DFT results

3C-SiC, +1.2% uniaxial strain parallel to [110] by EDIP (force field) -> energy difference ΔE with respect to the unstrained lattice 1.741 meV atom⁻¹, axial stress under uniaxial loading (tensile positive) 4.439 GPa
T2-MgAl<sub>2</sub>C<sub>2</sub> (space group P-3m1) by PBEsol -> average electron effective mass 0.35 m0
ScAlRh<sub>2</sub> (space group P4/mmm) by r²SCAN+rVV10 -> N(E) within ~0.4 eV of E<sub>F</sub> 0.213 states/eV per atom
beta-Li<sub>3</sub>Sb by MS2 -> average electron effective mass 0.36 m0
Nb<sub>2</sub>CSi (space group P-6m2), at the lattice parameters of W<sub>2</sub>CSi by PBEsol -> ρλ perpendicular to the c-axis 12.67 10⁻¹⁶ Ω m², ρλ along the c-axis 20.61 10⁻¹⁶ Ω m²
Ir, at a pressure of 10 GPa by PBEsol -> unit-cell parameter a 3.799 Å, density ρ 23.28 g/cm3, nearest-neighbor distance averaged over all atoms 2.686 Å, minimum first-shell distance around Ir 2.686 Å, maximum distance from Ir to its first-shell neighbors 2.686 Å, relative change in volume ΔV/V<sub>0</sub> -2.399 %; vs lab value: Ir (Fm-3m) at ambient pressure: a = 3.839 Å (293 K); Ir (fcc, Fm-3m) at ambient pressure: density = 22.4 g/cm³ (293 K)
LuPd3 (space group Pm-3m) by r2SCAN -> computed bandgap 0.0 eV; vs lab value: band gap = 0 eV (a metal, no gap)
alpha-Ti (space group P6<sub>3</sub>/mmc), biaxial ε<sub>∥</sub> = -3.6%, (0001) plane by r2SCAN -> mean atomic volume 17 Å³ per atom; vs lab value: unstrained Ti (P63/mmc): volume = 17.64 Å³/atom (diffraction)
TaSiC2 (space group P-6m2) by r²SCAN+SOC (remark: doubtful) -> mean Fermi velocity ⟨v<sub>F</sub>⟩ 5.566 10⁵ m/s
BAlN2 (space group R-3m) by r2SCAN -> average electron effective mass 0.42 m0
vacancy-ordered double perovskite Rb2PtCl6 (space group Fm-3m) by MACE-MPA-0 (machine-learned potential) -> mean atomic volume 31 Å³ per atom; vs lab value: volume = 26.81 Å³/atom (diffraction)
CsAu (space group Pm-3m), biaxial ε<sub>∥</sub> = -1.2%, (110) plane by HSE06@PBE -> computed bandgap 1.0 eV; vs lab value: unstrained CsAu (CsCl type, Pm-3m): optical gap = 2.6 eV (298 K)
ZnCS<sub>3</sub> (space group R-3c) by PBEsol (remark: doubtful) -> average high-frequency dielectric constant 9.448, n<sub>∞</sub> (orientational average) 3.074
PbS (space group Fm-3m), at the lattice parameters of PbSe by PET-OMAD-S (machine-learned potential) -> Hill-averaged shear modulus G<sub>H</sub> 21.62 GPa, VRH-averaged elastic modulus E 54.35 GPa, second-order elastic constant C<sub>11</sub> 87.28 GPa, second-order elastic constant C<sub>12</sub> 12.19 GPa, second-order elastic constant C<sub>44</sub> 14.69 GPa, ν<sub>H</sub> 0.257; vs lab value: unstrained PbS (Fm-3m): Young's modulus = 68.95 GPa (polycrystal, PECS sintered, resonant ultrasound spectroscopy), C44 = 24.8 GPa (300 K); unstrained PbS (cubic, Fm-3m): shear modulus = 33 GPa (293 K, polycrystal average from single-crystal data), C12 = 29.8 GPa; unstrained PbS (rock salt, Fm-3m): C11 = 127 GPa (300 K), Poisson's ratio = 0.28 (ultrasonic sound velocity)
Al, at a pressure of 3 GPa by rSCAN -> N(E) within ~0.2 eV of E<sub>F</sub> 0.347 states/eV per atom, mean Fermi velocity ⟨v<sub>F</sub>⟩ 15.31 10⁵ m/s
ZrScN<sub>2</sub> (space group P4/mmm) by PBEsol (remark: doubtful) -> formation energy referenced to the Fm-3m phases of ZrN and ScN -54.54 meV atom⁻¹
CsCl-type MgLa, +1% uniaxial strain parallel to [001] by LDA -> mean atomic volume 29 Å³ per atom; vs lab value: unstrained MgLa (Pm-3m): volume = 31.05 Å³/atom (diffraction)
LiYS<sub>2</sub> (space group R-3m) by PET-OMAD-S (machine-learned potential) -> elastic Debye temperature θ<sub>D</sub> 370.9 K
fluorite-type PtAl2 (space group Fm-3m) by PBEsol -> electron-phonon resistivity at 300 K 7 micro-ohm cm
TaMoN (space group P4/nmm) by PBEsol -> unit-cell parameter a 3.068 Å, lattice parameter c 7.752 Å, density ρ 13.24 g/cm3, nearest-neighbor distance averaged over all atoms 2.169 Å; vs lab value: a = 3.081, c = 7.8 Å (Z phase, filled θ-CuTi type)
Hf<sub>2</sub>TaC<sub>2</sub>N (space group P-3m1) by PBEsol -> N(E) within ~0.2 eV of E<sub>F</sub> 0.247 states/eV per atom, Hill-averaged shear modulus G<sub>H</sub> 202.3 GPa, VRH-averaged elastic modulus E 491.9 GPa, second-order elastic constant C<sub>11</sub> 543.9 GPa, second-order elastic constant C<sub>12</sub> 139.6 GPa, second-order elastic constant C<sub>13</sub> 177.9 GPa
delta-HfN, ε = +3% along [001], all other strain components zero by SevenNet-l3i5 (machine-learned potential) -> lowest q = 0 optical phonon frequency ν<sub>opt</sub> (minus sign if imaginary) 344.0 cm⁻¹
ScAlN<sub>2</sub> (space group P-4m2), biaxial ε<sub>∥</sub> = +0.75%, (100) plane by PET-OMat-S (machine-learned potential) -> average lattice thermal conductivity at room temperature 85.13 W/m-K, lattice contribution to the thermal conductivity normal to the c axis at room temperature 95.51 W/m-K, c-axis component of the lattice thermal conductivity tensor at room temperature 64.38 W/m-K, directionally averaged lattice thermal conductivity at room temperature without isotope scattering 85.20 W/m-K
HfVGe<sub>2</sub> (space group P4/mmm) by PBEsol (remark: not the ground state) -> lowest q = 0 optical phonon frequency ν<sub>opt</sub> (minus sign if imaginary) 63.10 cm⁻¹
GaBPSb (space group P3m1), biaxial ε<sub>∥</sub> = +1.5%, (0001) plane by PBEsol -> mean atomic volume 19 Å³ per atom
CaZn2As2 (space group P-3m1), on the lattice of CaZn2P2 by LDA (remark: doubtful) -> average electron effective mass 0.30 m0
tetragonal YC<sub>2</sub>, at a pressure of 3 GPa by SevenNet-0 (machine-learned potential) -> mean atomic volume 14 Å³ per atom; vs lab value: YC2 (I4/mmm) at ambient pressure: volume = 13.95 Å³/atom (diffraction)
AlBNP (space group P3m1) by HSE06@PBE -> computed lowest direct band-gap energy E<sub>dir</sub> 2.173 eV
TiWRuC (space group P-6m2) by PET-MAD-S 1.6 (machine-learned potential) -> bulk modulus B<sub>0</sub> 254 GPa
Ga<sub>2</sub>AlN<sub>3</sub> (space group P3m1), biaxial ε<sub>∥</sub> = +3%, (0001) plane by PBEsol -> average electron effective mass 0.18 m0
CsCl-type RuGa by PBEsol -> electron-phonon resistivity at 300 K 11 micro-ohm cm
vacancy-ordered double perovskite Cs<sub>2</sub>PbCl<sub>6</sub> by PBEsol -> Hill-averaged shear modulus G<sub>H</sub> 5.87 GPa, VRH-averaged elastic modulus E 14.94 GPa, second-order elastic constant C<sub>11</sub> 16.70 GPa, second-order elastic constant C<sub>12</sub> 8.13 GPa, second-order elastic constant C<sub>44</sub> 7.24 GPa